Simulation summary

1. La₄O₄Se₃ (Amm2, no. 38): r2SCAN volume 21.2 Å³/atom [measured: volume 21.19 Å³/atom (diffraction)]
2. BeCuLiSi (F-43m, no. 216): r2SCAN volume 11.1 Å³/atom
3. Er₂PdSn₆ (Cmmm, no. 65): r2SCAN volume 24.6 Å³/atom
4. Ge₂S₃Y₃ (I4/mmm, no. 139): r²SCAN+rVV10 volume 21.5 Å³/atom
5. SrPaPd2P2 (P-3m1): r2SCAN volume 20.5 Å³/atom
6. MgAl2S4 (P63mc): r²SCAN+rVV10 volume 20.5 Å³/atom [measured: MgAl2S4 (Pnma): volume 19.10 Å³/atom (diffraction)]
7. Cl₆HfHg₃ (P-1, no. 2): HSE06+D3 volume 26.2 Å³/atom
8. BaF₃HMg (Cmc2₁, no. 36): r²SCAN+rVV10 volume 13.9 Å³/atom